Simulation summary

## Nb₄AlC₂P (P-6m2), Hg on the Al site (HgAl), 1/4 substitution
r2SCAN results
a: 3.226 Å
lattice constant c: 12.72 Å
doped-site bond distance d_avg, averaged over the 12 nearest neighbours: 3.085 Å
relative change in volume per atom: 1.110 %

## Mg₅Sc₃ (I4/mmm), neutral Sc vacancy (VSc) (14-fold site), 32-site supercell, μ_Mg at the Mg-rich limit
SCAN results
remark: doubtful: it includes the strain energy of another functional's geometry
E_f: 1.17 eV

## Ag₂In₂GaSn₃ (C222)
HSEsol results
remark: doubtful: it relaxed to a cell whose proportions differ from the given one's by over 8%
electronic DOS in a window of about ±0.4 eV centered on the Fermi energy: 0.333 states/eV per atom
ΔH_mix relative to Ag₂In₃Sn₃ (C222) and Ag₂Ga₃Sn₃ (C222): 5.086 meV/atom

## ordered InSe₀.₇₅S₀.₂₅ (P2/m)
rVV10 results
bulk modulus K: 28 GPa

## SrMg₃Cu₈ (P3m1), Mn on the Mg site (MnMg) (next to 12 Cu and 4 Mg), 1/9 substitution
r2SCAN+rVV10 results
substitutional energy: 0.36 eV

## Co3PtNi2 (I41/amd)
PBEsol results
transverse wave speed c_T in a polycrystalline solid: 3.111 km/s
Debye characteristic temperature from elastic data: 460.8 K

## chalcopyrite CuBS₂, Re on the Cu site (ReCu), doped with 25% rhenium
HSE06 results
computed widest band gap in the vicinity of the Fermi level: 0.285 eV
computed E_LUMO − E_HOMO: 0.285 eV
lab value: CuBS2 (I-42d): optical gap 3.61 eV (at an unstated temperature, by diffuse reflectance, on a powder)

## K₂NaBi (P6₃/mmc), neutral Na vacancy (VNa), pure-element reservoirs, 32-atom supercell
r2SCAN results
E_f: 1.38 eV

## ThCoSb (F-43m), Pt on the Co site (PtCo), 1/8 substitution
r2SCAN results
a: 6.539 Å
doped-site bond distance d_avg, averaged over the 8 nearest neighbours: 2.909 Å
relative change in volume per atom: 1.809 %

## Ti₅Si₂N₃ (Immm)
HSE06 results
ΔE_f: -1.17 eV per atom

## NiAg2Cu5 (Cm)
PBEsol results
electronic DOS in a window of about ±0.4 eV centered on the Fermi energy: 0.486 states/eV per atom

## Rb₂PtTe₂ (Immm)
r2SCAN results
a: 4.018 Å
b: 8.178 Å
lattice constant c: 10.77 Å
ρ_calc: 5.830 g/cc
mean nearest-neighbour distance: 3.055 Å
minimum nearest-neighbour distance: 2.661 Å

## Ni₂Cu (001) (C2/c), film thickness 4.0 Å
PBEsol results
electronic DOS in a window of about ±0.2 eV centered on the Fermi energy: 1.605 states/eV per atom
spin polarization around the Fermi energy: -77.14 %
maximum atom-resolved spin moment: 0.611 μB

## NiGaO₃, (001) film, ~9 Å thick ({0001} of the parent hexagonal lattice)
HSE06 results
remark: doubtful: this k-mesh is coarse for a metal
electron affinity: 4.83 eV

## La₂Au₃GaAl₄ (P-4m2)
LDA results
electronic DOS in a window of about ±0.4 eV centered on the Fermi energy: 0.440 states/eV per atom

## LiAgCu₁₆ (C2/m)
WC results
remark: doubtful: it includes the strain energy of another functional's geometry
ΔE_f: 0.02 eV per atom

## Sc₂I₃ (C2/m), Ti on the Sc site (TiSc) (4-fold site), doped with 25% titanium
rVV10 results
total spin moment m_s of the cell: 1 μB
maximum atom-resolved spin moment: 0.805 μB

## Fr₂PoCl₄Br₂ (I4/mmm), neutral Po vacancy (VPo), 36-atom supercell
TASK results
remark: doubtful: the cell's symmetry or starting geometry may have kept it from a lower structure
total spin moment m_s of the cell: 1.994 μB
maximum atom-resolved spin moment: 0.304 μB

## Hf₄Ir₄Co₂Ni₂Al₃Ga (Fmm2)
r2SCAN results
net magnetic moment μ: 0.18 μ_B/atom

## La₂PtPd₅ (Pbam), neutral La-on-Pd antisite (LaPd) (site 3 of 3), 32-atom supercell
r2SCAN results
electronic DOS in a window of about ±0.4 eV centered on the Fermi energy: 0.235 states/eV per atom

## beta-B₃Si, Ge on the B site (GeB) (site 4 of 4), 1/24 substitution
mBJ results
computed widest band gap in the vicinity of the Fermi level: 1.295 eV
computed E_LUMO − E_HOMO: 0.000 eV
lab value: undoped B3Si (Imma): band gap 2.0 eV (diffuse reflectance)

## AlBP₂ (100) (Pmn2₁), film thickness 5.2 Å
SCAN+rVV10 results
remark: doubtful: it includes the strain energy of another functional's geometry
specific surface energy: 1.04 J/m^2

## Cd₃SnSe₄ (P4/mmm), neutral Se-on-Cd antisite (SeCd) (site 1 of 2), pure-element reservoirs, 32-atom supercell
r2SCAN+rVV10 results
remark: doubtful: it includes the strain energy of another functional's geometry
E_f: 2.17 eV

## ordered Hf₁.₅Ti₁.₅Si₂ (Amm2)
r2SCAN results
average distance from Ti to its 4 nearest neighbors: 2.651 Å

## TbIr₂B₂ (100) (Fddd), film thickness 8.7 Å
PBEsol results
net magnetic moment μ: 1.17 μ_B/atom

## Ta₃Nb₃W₄Mo₂ (I4/mmm)
WC results
remark: doubtful: it includes the strain energy of another functional's geometry
ΔH_mix relative to Ta₃W₂Mo (P4/mmm) and Nb₃W₂Mo (P4/mmm): -0.071 meV/atom

## Zr₂AgS₄ (I4₁/amd), Sc on the Zr site (ScZr), 1/8 substitution
mBEEF results
remark: doubtful: it includes the strain energy of another functional's geometry
substitutional energy: -1.09 eV

## Sn₃Ge₄ (100) (C2/m), 14.1-Å-thick slab passivated with hydrogen
PBEsol results
WF: 4.31 eV

## α-PbO2-type manganese(II) fluoride, neutral Mn vacancy (VMn), 24-atom supercell
r2SCAN+rVV10 results
remark: doubtful
computed widest band gap in the vicinity of the Fermi level: 1.533 eV
lab value: undoped MnF2 (phase not stated): band gap 9.9 eV (polymorph uncertain)

## Ta₄InC₃ (P6₃/mmc)
PBEsol results
electronic DOS in a window of about ±0.4 eV centered on the Fermi energy: 0.275 states/eV per atom

## NaScP2S6 (Fdd2), I substituting for S (site 2 of 3), 1 in 24
r2SCAN+D3(BJ) results
total spin moment m_s of the cell: 1 μB
maximum atom-resolved spin moment: 0.221 μB

## beta-molybdenum disilicide
TM results
computed E_LUMO − E_HOMO: 0.091 eV